## trigonal BaIrRhO6 (P312, no. 149), under uniaxial strain of -0.5% in the [0001] direction
DFT-LDA results
volume per atom: 14 A^3/atom

## KMgCuSe2 (P2/c), at 4 GPa
DFT (r2SCAN) results
remark: without LO-TO splitting
highest optical phonon frequency at Γ: 387 cm^-1

## orthorhombic In5GaP5As (Pmm2, no. 25)
PET-MAD-S 1.6 (machine-learned potential) results
volume per atom: 25 A^3/atom

## rhombohedral MgGa2SiO6 (R3, no. 146)
DFT (r2SCAN) results
formation energy: -2.5 eV atom⁻¹

## tetragonal BeZnTe2 (P-4m2, no. 115), under uniaxial strain of +1.5% in the [001] direction
HSE06+BSE results
n at 589 nm including e–h interaction: 3.167

## MgZn2O3 (I4/mmm)
GW (G0W0@r2SCAN) results
computed lowest direct bandgap: 4.631 eV
lab value: MgZn2O3 (alloy, P63mc): band gap = 3.99 eV (film, optical transmission)

## orthorhombic Cu2SnGeO6 (Pmm2, no. 25)
HSE06+D3(BJ) results
remark: not the ground state
maximum atom-resolved spin moment: 0.775 μB

## orthorhombic Hf3Zr (Cmmm, no. 65)
DFT (r2SCAN) results
volumetric mass density: 11.48 g cm⁻³
nearest-neighbor distance averaged over all atoms: 3.170 Å
length of lattice vector a: 6.341 Å
b lattice parameter: 9.017 Å
lattice parameter c: 3.171 Å
average nearest-neighbor distance at the 12-coordinate Hf site: 3.177 Å